Simulation summary

With DFT (r2SCAN), we obtain for CoPd3 (space group R-3m) a density of states within about 0.2 eV of the Fermi level of 0.881 states/eV per atom, a mean Fermi velocity of 4.087 10⁵ m/s, a spin polarisation near the Fermi level of -59.95 %, a largest spin moment on one atom of 2.241 μB and an orbital moment of the most magnetic element of 0.119 μB. In experiments on CoPd3 (alloy, Fm-3m), the ordered moment is 2 μB (for Co, neutron diffuse scattering).
Calculations on monoclinic C6H2F4O2 (space group P21/c, #14) with HSE06+D3(BJ) (remark: without LO-TO splitting) yield a highest zone-center phonon frequency of 3500 cm⁻¹.
Calculations on trigonal Zr6N (space group P-31m, #162) with OFR2 yield a density of states within about 0.2 eV of the Fermi level of 0.860 states/eV per atom.
Calculations on hexagonal Pd5Eu (space group P6/mmm, #191) with PBEsol+SOC yield a density of states within about 0.2 eV of the Fermi level of 2.130 states/eV per atom, a largest spin moment on one atom of 6.353 μB and a largest orbital moment on one atom, in size of 0.808 μB.
Calculations on tetragonal MgNaSb (space group P4/nmm, #129) (+2% uniaxial deformation along [110]) with HSE06@PBE yield a calculated band gap of 1.6 eV.
With rVV10, we obtain for rhombohedral MnGeF4 (space group R-3m, #166) a shear modulus (Hill average) of 22.86 GPa, a Young's modulus (Hill average) of 63.63 GPa, a largest spin moment on one atom of 4.443 μB and a Poisson's ratio (Hill average) of 0.392.
Calculations on triclinic MoTaTi2C3 (space group P-1, #2) (P-1 site ordering, fraction of unlike pairs = 80%) with PET-MAD-S 1.6 (machine-learned potential) yield a volume of 12 Å³ per atom.
Calculations on orthorhombic FeTi3O6 (space group Cmc21, #36) with DFT (r2SCAN) yield a volume of 10 Å³ per atom.